| Crystal | Space group | Case | Method | Remark | Result | expt. |
|---|---|---|---|---|---|---|
| BiFO | R-3m | under biaxial strain of -3.6% in the (0001) plane | DFT (PBEsol) | - | average volume per atom 14.8 Å^3/atom | unstrained BiFO (P4/nmm): volume 14.57 Å³/atom (diffraction) |
| Cd3SeTe2 | P3m1 | - | DFT (LDA) | without LO-TO splitting | highest Γ-point phonon frequency 188 cm^-1 | - |